DFT results

formula & symmetry & case & functional & remark & result & expt. \\
\hline
PtCoFeTi & P4mm & - & WC & doubtful: it includes the strain energy of another functional's geometry & formation energy from the elements -0.34 eV per atom & - \\
Eu2Na4GeAs4 & Cc & - & PBE+U & - & mean atomic volume 27.3 Å^3/atom & - \\
Al6Se7 & P2_1/m & - & PBE & doubtful: it includes the strain energy of another functional's geometry & formation energy from the elements -0.64 eV per atom & - \\
4H-silicon carbide & - & - & PBE0@PBE & - & calculated band gap E_g 3.84 eV & band gap = 3.23 eV (4H, 300 K) \\
Zr3HfO8 & P-4m2 & -2% biaxial strain in the (001) plane & mBJ & - & calculated E_g (direct) 5.303 eV & - \\
InKTe2 & I4/mcm & in the TlInTe2 lattice & HSE06@PBE & - & calculated band gap E_g 1.70 eV & - \\
GaAl2N3 & Cm & +3% uniaxial strain along [100], other dimensions held & HSE06@PBE & - & calculated band gap E_g 4.12 eV & GaAl2N3 (alloy, P63mc): band gap = 4.87 eV (film, optical transmittance and reflectance) \\
HfNiO3 & R3c & in the NiTiO3 lattice & r2SCAN & doubtful & conduction-band effective mass 4.98 m_0 & - \\